Computed values

beta-InSe (P63/mmc), isolated sheet, 1L nanosheet; HSE06@PBE; calculated bandgap energy 2.32 eV; vs experiment: bulk InSe (P63/mmc): band gap = 1.34 eV (single crystal, 17 K, optical absorption edge)
Sn2ZrPbO8 (Cmm2); TPSS (remark: doubtful: it includes the strain energy of another functional's geometry); ΔH_mix relative to PbSn3O8 (Cmmm) and PbZr3O8 (Cmmm) 9.711 meV/atom
chalcopyrite SnZnSb2, indium replacing tin, 1 out of 8; PET-OMat-S (machine-learned potential); energy of substitution 0.03 eV
HfTa2WO8 (P-1); LAK (remark: doubtful: it includes the strain energy of another functional's geometry); ΔH_mix relative to HfW3O8 (C2/m) and HfTa3O8 (C2/m) 11.56 meV/atom
SnCdI3Br (Cm), isolated sheet, N = 2 layers; rev-vdW-DF2; m_h* (harmonic average over directions) 0.834 m₀
MoW2S3Se3 (Cm); vdW-DF2; m_h* (harmonic average over directions) 0.913 m₀
CrSi2 (P6422), (0001) surface, 10.5 Å film; DFT (LDA) (remark: doubtful: it includes the strain energy of another functional's geometry); specific surface energy 2.23 J m⁻²
TaNbO5 (Pm), N substituting for O (next to 2 Ta), 1 in 20; DFT-PBEsol; net μ_spin per cell 1 μB; largest local magnetic moment (spin contribution) 0.557 μB
Ti4Si3Ge (Fmmm), tantalum replacing titanium (site 2 of 2), 1 out of 16; DFT-PBEsol; energy of substitution 0.71 eV
Fe3InO6 (R3), neutral iron monovacancy (site 1 of 3), 40-atom host supercell, chemical potentials taken from the elemental phases; DFT-PBEsol; E_form 1.28 eV
GeSi3O8 (C2), antimony replacing silicon (site 1 of 2), 1 out of 12; DFT-PBE; net μ_spin per cell 1 μB; largest local magnetic moment (spin contribution) 0.218 μB
ZrHfO4 (P21), (100)-oriented surface, 10.2 Å thin film; DFT-PBEsol; electron affinity 3.86 eV
layered hexagonal AlN (P63/mmc), (10-10) surface, 14.3 Å film; GLLB-SC; calculated bandgap energy 3.72 eV; vs experiment: bulk AlN (adamantine, P63mc): band gap = 6.2 eV (300 K)
wurtzite HgSe, (11-20)-oriented surface, 4.4 Å thin film; DFT (r2SCAN); average nearest-neighbor distance ⟨d_NN⟩ 2.560 Å; film thickness measured between the outermost atomic centers 2.599 Å; separation of the closest pair of atoms 2.560 Å
Ga2AlIn3Cu6O12 (P-31m); BLYP; ΔH_mix relative to Cu2InGaO4 (P-3m1) and Cu2InAlO4 (P-3m1) -1.036 meV/atom
Ti2CaSrO6 (I-42m), (100)-oriented surface, 8.1 Å thin film; rigid-ion Morse (force field); specific surface energy 1.56 J m⁻²